DFT results

zinc-blende indium arsenide (F-43m), pressurized to 4.5 GPa by SCAN → theoretical E_gap 0.28 eV [expt.: InAs (zinc blende, F-43m) at ambient pressure: band gap 0.42 eV]
rock-salt BaS (Fm-3m), at 1.5 GPa by PET-OMAD-S (machine-learned potential) → average volume per atom 30.9 Å3/atom [expt.: BaS (Fm-3m) at ambient pressure: volume 32.58 Å³/atom (diffraction)]
L10 TiGa by GGA-PBEsol → density of states within about 0.2 eV of the Fermi energy 0.696 states/eV per atom, mean Fermi speed 4.239 10⁵ m/s, Voigt–Reuss–Hill shear modulus 76.16 GPa, VRH Young's modulus 191.0 GPa, elastic constant C11 214.1 GPa, elastic constant C12 72.77 GPa
PbSi3O8 (Immm) by r²SCAN → density 6.242 g/cc, average nearest-neighbor distance 1.811 angstrom, unit cell dimension a 5.751 angstrom, lattice parameter b 6.074 angstrom, cell length c 6.388 angstrom, avg. distance from Pb to its 6 NNs 2.070 angstrom
potassium sulfide (K2S) (Fm-3m), pressurized to 1.5 GPa by GGA-PBEsol → average volume per atom 30.6 Å3/atom [expt.: K2S (Fm-3m) at ambient pressure: volume 33.65 Å³/atom (diffraction)]
Hf3ZrN4 (Pm-3m) by HSE → theoretical E_gap 0.00 eV
cubic BaF2 (Fm-3m) by DFT-LDA → incompressibility 73 GPa [expt.: bulk modulus 56.82 GPa (298 K, isothermal)]
TiPdGe (F-43m) by rSCAN → theoretical E_gap 0.75 eV